12H-CdI2 (space group P-3m1)
functional: rev-vdW-DF2
formation energy: -0.87 eV/atom
expt.: CdI2 (hexagonal): formation enthalpy = -203.3 kJ/mol (298 K)

Ir$_{3}$Ru (space group C2/m, #12), neutral $\mathrm{Ru_{Ir}}$ center (site 3 of 3), 32-atom cell, Ir-rich
functional: r²SCAN
formation energy: 0.12 eV

AlAs$_{3}$Ga$_{7}$N$_{5}$ (space group Cm, #8)
functional: HSE06
density of states within about 0.4 eV of the Fermi level: 0.055 states/eV per atom

Ta4V2C3 (space group P3m1), neutral O interstitial, 36-atom cell, from the pure elements
functional: mBEEF
remark: doubtful: it includes the strain energy of another functional's geometry
formation energy: -2.23 eV

CaLa$_{2}$Te$_{3}$, film with its surfaces parallel to the (10-10) planes, about 12 Å thick ({211} on the underlying cubic axes)
functional: HSE06
theoretical band gap: 0.00 eV

AlB2-type chromium diboride (space group P6/mmm, #191)
functional: GGA-PBEsol
density of states within about 0.2 eV of the Fermi level: 0.861 states/eV per atom
mean Fermi velocity: 2.632 10⁵ m/s
spin polarisation near the Fermi level: 58.00 %
largest spin moment on one atom: 0.645 μB
expt.: ordered moment = 0.5 μB (hexagonal C32 (AlB2-type), single crystal, for Cr, neutron scattering)

B19 PtV (space group Pmma, #51)
functional: optB86b-vdW
density of states within about 0.2 eV of the Fermi level: 1.009 states/eV per atom
mean Fermi velocity: 3.147 10⁵ m/s

pyrochlore lutetium stannate, $\mathrm{Ti_{Lu}}$ center, 1 in 8
functional: HSE03
remark: doubtful
theoretical widest gap near the Fermi level: 2.183 eV

BiScZr$_{2}$(110) slab (space group Cmcm, #63), 8.3 Å film
functional: HSE06
theoretical band gap: 0.00 eV

As$_{4}$Ga$_{5}$N(100) slab (space group Imm2, #44), 7.7 Å film
functional: HSE06
remark: doubtful: it includes the strain energy of another functional's geometry
surface energy: 0.52 J/m2

Ta$_{8}$Zn, film with its surfaces parallel to the (110) planes, about 14 Å thick
functional: HISS
theoretical band gap: 0.00 eV

AgAlCu$_{2}$ (space group P4mm, #99), neutral $\mathrm{V_{Al}}$ center, 32-atom cell
functional: r²SCAN
density of states within about 0.4 eV of the Fermi level: 0.275 states/eV per atom